DFT results

HSE06@PBE run on Cd₃SSeTe in Cc, #9 finished: calculated energy band gap = 1.27 eV
MACE-MPA-0 (machine-learned potential) run on Ge2SnTiO6 in P4/mmm finished: cell volume per atom = 12.5 Å³/atom
PBEsol+U run on LaPbAlTiO₆ in P4₂/mmc, #131, (001) in-plane biaxial strain of -3% finished: calculated energy band gap = 2.24 eV
PET-MAD-S 1.6 (machine-learned potential) run on AuAlS₃ in Cc, #9 finished: cell volume per atom = 20.5 Å³/atom
SevenNet-0 (machine-learned potential) run on In₂Cd₃SnO₈ in Cm, #8 finished: G_Hill = 25.01 GPa, isotropic Young's modulus in the Voigt–Reuss–Hill (VRH) scheme = 69.36 GPa, Poisson's ratio (Voigt–Reuss–Hill average) = 0.387, polycrystalline longitudinal sound velocity = 4.574 km s⁻¹, transverse wave speed c_T in a polycrystalline solid = 1.966 km s⁻¹, Debye temperature derived from elastic moduli = 268.7 K
DFT (PBEsol) run on Sc4InN5 in C2/m finished: calculated direct band gap = 1.312 eV
DFT (PBE) run on TiS in Cmcm, #63 finished: calculated energy band gap = 0.00 eV
PET-OMat-S (machine-learned potential) run on W₂MoSi₆ in C2/m, #12, under uniaxial strain of -1.5% in the [100] direction finished: strain energy per atom = 4.150 meV/atom, uniaxial stress σ (positive in tension) = -6.578 GPa
DFT (PBEsol) run on CsCl-type FeCo finished: electronic DOS in a window of about ±0.2 eV centered on the Fermi energy = 0.728 states/eV per atom, mean Fermi velocity ⟨v_F⟩ = 3.815 10⁵ m/s, spin polarization P close to the Fermi level = -56.50 %, maximum spin magnetic moment on a single atom = 2.764 μ_B; vs experiment: ordered moment = 2.9 μB (for Fe)
DFT (PBEsol) run on Cd₃Mg₄O₇ in Imm2, #44 finished: harmonic average of the effective mass of holes over crystal directions = 1.439 m₀
PET-OMat-S+D3(BJ) (machine-learned potential) run on GaAl5As6 in Pmm2, +3% biaxial strain in the (001) plane finished: strain energy per atom = 13.03 meV/atom, average of the two in-plane principal stresses (tension taken as positive) = 2.978 GPa
MACE-MPA-0 (machine-learned potential) run on WTiO₄ in Pmn2₁, #31, at p = 6 GPa (remark: doubtful: it relaxed to a cell whose proportions differ from the given one's by over 8%) finished: cell volume per atom = 11.2 Å³/atom
DFT (PBE) run on HfZr₃C₂N₂ in Cm, #8, (100) in-plane biaxial strain of +1.5% finished: lattice parameter a = 10.80 Å, unit cell dimension b = 3.330 Å, c-axis lattice parameter = 5.768 Å, ρ_calc = 8.202 g/cc, average nearest-neighbor distance = 2.322 Å, shortest Zr nearest-neighbour distance = 2.326 Å
MS2 run on BiSbSe₂Te in R3m, #160 finished: calculated energy band gap = 0.44 eV; vs experiment: BiSbSe2Te (phase not stated): band gap = 0.3 eV (single crystal, approximate, bulk gap of topological insulator)
DFT (PBE) run on ordered ZnSe₀.₅Te₀.₅ in P-4m2, #115 finished: G_Hill = 24.45 GPa, isotropic Young's modulus in the Voigt–Reuss–Hill (VRH) scheme = 63.26 GPa, second-order elastic constant C11 = 90.34 GPa, second-order elastic constant C12 = 23.38 GPa, second-order elastic constant C13 = 40.38 GPa
WC run on bixbyite-type V₂O₃ finished: maximum spin magnetic moment on a single atom = 1.568 μ_B; vs experiment: ordered moment = 0.4 μB (cubic bixbyite, for V, 4 K, neutron powder diffraction)
DFT (r2SCAN) run on ordered Sc₀.₅In₀.₅N in P4/mmm, #123, under uniaxial strain of +0.5% in the [110] direction (remark: doubtful) finished: harmonic average of the effective mass of holes over crystal directions = 0.599 m₀
DFT (PBEsol) run on willemite-II Si₃N₄ in I-43d, #220, at p = 15 GPa finished: electron effective mass = 0.58 m₀; vs experiment: Si3N4 (amorphous): electron mass = 0.5 m_e (film, approximate value)
DFT (r2SCAN) run on TiW₂NbCo₈ in P3m1, #156 (remark: doubtful) finished: net spin moment = 1.14 μB per atom
DFT (PBEsol) run on ZrPdSe₄ in P2/m, #10, at the lattice parameters of ZrPdTe₄ (remark: doubtful) finished: electronic DOS in a window of about ±0.2 eV centered on the Fermi energy = 0.327 states/eV per atom
rev-vdW-DF2 run on Mn₂PBr in P3m1, #156 (remark: doubtful) finished: electronic DOS in a window of about ±0.2 eV centered on the Fermi energy = 0.526 states/eV per atom, spin polarization P close to the Fermi level = -44.21 %
PBE+D3 run on Li₂H₂PCl in Amm2, #38 finished: electronic DOS in a window of about ±0.2 eV centered on the Fermi energy = 0.093 states/eV per atom
DFT (r2SCAN) run on Na2NI in P-6m2 finished: ρ_calc = 3.232 g/cc, average nearest-neighbor distance = 2.541 Å, lattice parameter a = 4.149 Å, c-axis lattice parameter = 12.88 Å, mean bond length between the I site and its 6 nearest neighbours = 3.156 Å
DFT (LDA) run on La₂ZnTiO₆ in R-3, #148, (0001) in-plane biaxial strain of -3% (remark: doubtful) finished: electron effective mass = 1.68 m₀